First-principles data

DFT (LDA) predicts that hexagonal SrPt2Zn3 (P6/mmm, No. 191) (sheared by +1.12% between the [11-20] and [1-100] axes) has a density of states N(E) averaged over approximately E_F ± 0.2 eV of 0.351 states/eV per atom.

DFT (LDA) predicts that rhombohedral Na2Li2SrP2 (R-3m, No. 166) has a harmonic average of the effective mass of holes over crystal directions of 0.414 mₑ.

PBEsol+D3(BJ) predicts that orthorhombic MgInZn2 (Cmmm, No. 65) has a density of states N(E) averaged over approximately E_F ± 0.2 eV of 0.333 states/eV per atom and a ⟨v_F⟩ of 12.13 10⁵ m/s.

BEEF-vdW gives La2NiGa3 (Pmm2) a density of states N(E) averaged over approximately E_F ± 0.2 eV of 0.808 states/eV per atom.

DFT-PBEsol gives tetragonal Pt2Cu (I4/mmm, No. 139) a lowest zone-center optical phonon frequency (negative if imaginary) of 99.55 cm⁻¹, a phonon resistivity ρ_ph perpendicular to c at room temperature of 9.555 micro-ohm cm, a phonon resistivity ρ_ph parallel to c at room temperature of 12.06 micro-ohm cm, an electron-phonon coupling constant λ of 0.352 and a mean free path l_e of conduction electrons at room temperature of 7.357 nm.

DFT-PBEsol predicts that tetragonal Ag2MgI4 (P-42m, No. 111) has a Debye temperature from elastic constants of 110.5 K.

hybrid DFT (HSE06) predicts that AgCNS (C2/c) (at 8 GPa) has a computed bandgap energy of 2.73 eV. In the lab, AgCNS (C2/c) shows a band gap of 3.4 eV (powder, nanostructure, diffuse reflectance).

hybrid DFT (HSE06) gives monoclinic Ca2TaO3 (C2/m, No. 12) (remark: doubtful: a missing or small moment may come from starting with too little spin, or none) a computed bandgap energy of 0.00 eV.

hybrid DFT (HSE06) gives rhombohedral MnAlH6 (R-3, No. 148) (remark: doubtful: it relaxed to a cell whose proportions differ from the given one's by over 8%) a net spin moment of 0.50 Bohr magnetons per atom.

DFT (r2SCAN) predicts that cubic MgRuAgSi (F-43m, No. 216) has a ΔH_f of -0.02 eV per atom.

DFT (r2SCAN) predicts that rhombohedral Sr2CuZn (R3m, No. 160) has a volume per atom of 32.8 Å³/atom.

DD-PBE0 gives trigonal Cd7HgS8 (P3m1, No. 156) a computed bandgap energy of 1.81 eV.

r2SCAN0 gives tetragonal InGa2AlSb4 (I-4, No. 82) a computed bandgap energy of 1.72 eV.

DFT (LDA) predicts that cubic CaLaAg2 (Fm-3m, No. 225) has a ΔH_f of -0.30 eV per atom.

hybrid DFT (HSE06) gives tetragonal CaZnAl (P4/nmm, No. 129) a density of states N(E) averaged over approximately E_F ± 0.2 eV of 0.425 states/eV per atom.

r2SCAN+rVV10 gives hexagonal Ba3Pb3Sr2Ta4O18 (P-6, No. 174) a ΔH_f of -2.87 eV per atom.

DFT (LDA) predicts that monoclinic CaGe2AsP (P2/m, No. 10) has a ΔH_f of -0.47 eV per atom.

DFT (r2SCAN) predicts that WRh7 (Fm-3m) has an electron-phonon resistivity at 300 K of 8.5 micro-ohm cm.

MACE-MPA-0 (machine-learned potential) gives YPdGa2Al4 (P4/mmm) (remark: without LO-TO splitting) a highest Γ-point phonon frequency of 302 cm⁻¹.

MACE-MPA-0+D3(BJ) (machine-learned potential) gives rhombohedral Lu2BiPO6 (R3m, No. 160) (remark: without LO-TO splitting) a highest Γ-point phonon frequency of 763 cm⁻¹.

hybrid DFT (HSE06) predicts that hexagonal Ni2GeSb (P-6m2, No. 187) (remark: doubtful) has a density of states N(E) averaged over approximately E_F ± 0.2 eV of 0.287 states/eV per atom.

EAM (force field) gives tetragonal Au3AgCu2 (P4/mmm, No. 123) a G_Hill of 36.36 GPa, a Hill Young's modulus E_H of 99.86 GPa, an elastic constant C11 of 201.3 GPa, an elastic constant C12 of 93.98 GPa, an elastic constant C13 of 118.7 GPa and an elastic constant C33 of 135.1 GPa.

DFT (r2SCAN) gives AgMg2GaS4 (I-42m) a crystal density of 3.328 g cm⁻³, a mean NN distance of 2.360 Å, a unit-cell edge length a of 5.738 Å, a lattice constant c of 10.74 Å and a mean distance d_avg of the 4 nearest atoms from the Mg site of 2.447 Å.

DFT (r2SCAN) gives In3GaAlP5 (Imm2) a lowest zone-center optical phonon frequency (negative if imaginary) of 59.09 cm⁻¹, an average lattice thermal conductivity at room temperature of 32.27 W/m-K and a κ_l,avg (300 K, no isotope scattering) of 32.59 W/m-K.

LAK predicts that LaPtIrGe2 (I-4m2) has a volume per atom of 19.6 Å³/atom.

optB88-vdW gives rhombohedral B2Ga2Al3P7 (R3m, No. 160) an electron band mass of 0.23 mₑ.

hybrid DFT (HSE06) gives trigonal Al3BN3P (P3m1, No. 156) a computed bandgap energy of 2.46 eV.

PET-OMAD-S (machine-learned potential) predicts that V2Ru (I4/mmm) (remark: without LO-TO splitting) has a highest Γ-point phonon frequency of 362 cm⁻¹.

DFT (r2SCAN) predicts that tetragonal Ti2RhSi2 (P4/mbm, No. 127) has a volume per atom of 14.5 Å³/atom.

DFT (r2SCAN) predicts that rhombohedral Ag6TeS6 (R-3m, No. 166) (remark: without LO-TO splitting) has a highest Γ-point phonon frequency of 318 cm⁻¹.

PBEsol+SOC gives rhombohedral Ir2Cu2Ni (R-3m, No. 166) a density of states N(E) averaged over approximately E_F ± 0.2 eV of 0.941 states/eV per atom, a maximum local spin moment of 0.055 Bohr magnetons and a max. abs. orbital moment on a single atom of 0.007 Bohr magnetons.

r2SCAN+rVV10 predicts that triclinic NaCuHgSnSSe3 (P1, No. 1) (remark: doubtful: it includes the strain energy of another functional's geometry) has a ΔH_f of -0.53 eV per atom.